DFT results

- trigonal Cu₃Ga₃S₃Te₂Se (P31m): r2SCAN meta-GGA (remark: doubtful: it includes the strain energy of another functional's geometry) ΔHf -0.3 eV per atom
- Mg2Y (P6/mmm): HSE06 hybrid DFT ΔHf -0.1 eV per atom [measured: Mg2Y (P63/mmc): formation enthalpy -42.61 kJ/mol (calorimetry)]